At the WC level, Mn2GaB6 (R-3m) shows a computed electronic band gap of 0.00 eV.

At the r2SCAN+D3(BJ) level, CGa4Cl6O (R3m) shows a density of 2.850 g/cm^3, an average distance from each atom to its closest neighbor of 1.986 Å, a lattice parameter a of 12.21 Å, a cell parameter along the c axis of 7.030 Å and a mean first-shell distance ⟨R⟩ for the Ga site of 2.239 Å.

According to r2SCAN+D3(BJ), CaMnAs (P4/nmm) (on the lattice of BaMnAs) (remark: doubtful: it relaxed to a cell whose proportions differ from the given one's by over 8%) has a DOS within ~0.2 eV of E_F of 0.236 states/eV per atom, a spin polarization around the Fermi energy of -53.82 % and a highest spin moment of any atom of 4.165 μ_B.

At the r2SCAN level, CaMn2P2 (P-3m1) (-1.5% uniaxial strain along [0001]) shows an avg. transverse strain ε_T of 0.259 %.

At the r2SCAN level, Hf2Cr3Mn (R-3m) (remark: without LO-TO splitting) shows a top zone-centre optical mode of 353 cm-1.

At the r2SCAN+rVV10 level, Zr4InO2Se (P-6m2) (remark: doubtful: it includes the strain energy of another functional's geometry) shows a heat of formation of -1.72 eV/atom.

At the PBEsol level, MgZn2S3 (P3m1) (at 0.5 GPa) shows a softest optical mode frequency at q = 0 (negative if unstable) of 56.61 cm-1, an average κ_L at 300 K of 16.91 W m⁻¹ K⁻¹, a basal-plane (⊥ c) lattice thermal conductivity at T = 300 K of 18.66 W m⁻¹ K⁻¹, a c-axis lattice thermal conductivity at 300 K of 13.40 W m⁻¹ K⁻¹ and an orientation-averaged phonon thermal conductivity at 300 K for isotopically pure material of 17.67 W m⁻¹ K⁻¹.

According to RS-DDH, Li2MnSnSe4 (I-4) (+1.5% biaxial strain in the (001) plane) has a net magnetic moment μ of 0.00 μ_B/atom.

At the r2SCAN level, TaPd3 (I4/mmm) (on the lattice of TaNi3) shows a ρλ perpendicular to the c-axis of 12.11 10⁻¹⁶ Ω m² and a (ρλ)_c of 15.33 10⁻¹⁶ Ω m².

According to r2SCAN, A15 V3Ir (Pm-3n) (+3% uniaxial strain along [001]) has a mean atomic volume of 13.7 A^3/atom. When unstrained V3Ir (Pm-3n) is measured, the volume is 13.70 Å³/atom (diffraction).

At the PET-OMat-S (machine-learned potential) level, In3GaAs2Sb2 (C2/m) shows a K_0 of 50 GPa.

At the r2SCAN-L level, Mg3SnS4 (P4/mmm) (+3.6% shear strain between [100] and [001]) shows a DOS within ~0.2 eV of E_F of 0.019 states/eV per atom, a strain energy per atom of 2.989 meV/atom and a shear stress component of 1.364 GPa.

According to PBEsol, HfTaTi2N4 (I4/mmm) has a DOS within ~0.2 eV of E_F of 0.419 states/eV per atom, a Hill-averaged shear modulus G_H of 181.2 GPa, an isotropic Young's modulus in the Voigt–Reuss–Hill (VRH) scheme of 454.6 GPa, an elastic stiffness c11 of 674.2 GPa, an elastic stiffness c12 of 127.9 GPa and an elastic stiffness c13 of 119.9 GPa.

According to PBEsol, AlTe (aluminium monotelluride) (I4/mcm) has an ω_max(Γ) of the simulation cell of 329.1 cm-1.

According to PBEsol, L12 Fe3Ge (+1.6% biaxial strain in the (001) plane) has a mean atomic volume of 11.6 A^3/atom. Experimentally, unstrained Fe3Ge (P63/mmc) has a volume of 12.21 Å³/atom (diffraction).

According to r2SCAN, Zr6PtBiSb (P-6) has a density of 8.837 g/cm^3, an average distance from each atom to its closest neighbor of 2.876 Å, a lattice parameter a of 7.902 Å, a cell parameter along the c axis of 3.729 Å, an average distance from Sb to its 9 nearest neighbors of 3.008 Å and an average distance from Bi to its 9 nearest neighbors of 3.070 Å.